Calculated properties

Compound  Symmetry  Case  Functional  Calculated smallest direct gap [eV]  observed
CaSn2Te3  P-3m1  -  OFR2  0.717  -
SnTeS4  Pmn2_1  2D sheet, 4 ML  PBEsol+D3(BJ)  1.062  -
Hf3TiS4Se4  Pm  -  r²SCAN+D3(BJ)  0.604  -
FeSbSe  P21/c  (010) surface, 12.1 Å film  HSE06  1.223  -
SnZnS2  Cm  2D sheet, 3 ML  HSE06+D3  2.906  -
KCuCl2  R-3m  (11-20) surface, 9.7 Å thick film  HSE06  4.807  -
CsRbTlSb  Imm2  (010) surface, 6.2 Å thick film  HSE06  0.580  -
Cd4HgS5  Imm2  (010) surface, 10.3 Å thick film  HSE06  2.135  -
ScBi2AlO6  P2_1/c  (010) surface, 5.6 Å thick film  HISS  4.120  -
Cu2ZrS3  C2/m  (110) surface, 10.9 Å thick film  HISS  2.112  -
BaTeSe2  C2/c  (001) surface, 3.6 Å film  r2SCAN  1.425  -
Li2CdSiS4  I-4  (100) surface, 14.0 Å thick film  MS-PBEl  3.159  bulk Li2CdSiS4 (Pmn21): band gap 3.76 eV